Calculated properties

Ga4STe5 (C2/m) was studied in DFT-r2SCAN (remark: doubtful: this method may have relaxed the cell to another structure than the given one), where its volume per atom equals 26.7 Å^3/atom.
Within DFT-HSE06, Ba3Tb2O5Cl2 (I4/mmm) is found to have a largest local magnetic moment (spin contribution) of 5.854 Bohr magnetons.
Within DFT-HSE06, MgHF (Pmn21) is found to have a calculated band gap Eg of 6.04 eV.
CrFeH (Pmma) (-0.75% equibiaxial strain in (100)) was studied in optB88-vdW, where its average DOS within approximately ±0.2 eV of the Fermi level equals 0.807 states/eV per atom, its strain energy equals 1.612 meV/atom and its average in-plane stress (σxx + σyy)/2 (tensile > 0) equals -4.304 GPa.
Within MACE-MPA-0 (machine-learned potential), SrNb2O6 (Pbcn) is found to have a bulk elastic modulus of 85 GPa.
CrFe3 (Pm-3n) was studied in RPA@PBEsol (remark: doubtful: it includes the strain energy of another functional's geometry), where its E_f equals 0.05 eV atom⁻¹.
Within DFT-r2SCAN, Ti4Mn3Ru (Pmmm) (with the lattice vectors of V4Mn3Ru) is found to have an average DOS within approximately ±0.2 eV of the Fermi level of 0.865 states/eV per atom.
Within DFT-PBEsol, Ti2Ni4ZnAl (P-3m1) (-3.6% [1-100] uniaxial strain) is found to have a volume per atom of 12.7 Å^3/atom.
PdCuGa2 (P4/mmm) was studied in DFT-HSE06, where its bulk elastic modulus equals 123 GPa.
Within HSE06+D3, ZrTiSe2H2Br2 (R3m) is found to have a volume per atom of 18.0 Å^3/atom.
Within DFT-PBEsol, CdIn2GeAs4 (I-42m) is found to have a volume per atom of 26.5 Å^3/atom.
Within DFT-r2SCAN, Nb3HfO8 (Pmmm) is found to have an average DOS within approximately ±0.4 eV of the Fermi level of 0.421 states/eV per atom.
Experiment gives Bi2Se2Te (alloy, R-3m) a band gap of 0.25 eV (ARPES at 10-80 K). Bi2Se2Te (Pm) was studied in r²SCAN+D3(BJ), where its calculated band gap Eg equals 0.66 eV.
Within PBEsol+SOC, Cr6AlSi (P4/mmm) (remark: doubtful) is found to have a net spin moment of 0.62 Bohr magnetons per atom.
Within SevenNet-0 (machine-learned potential), V5W2Cr (I4/mmm) is found to have a volume per atom of 13.7 Å^3/atom.
Ti8SiC3 (R-3m) was studied in DFT-r2SCAN, where its average DOS within approximately ±0.4 eV of the Fermi level equals 0.656 states/eV per atom.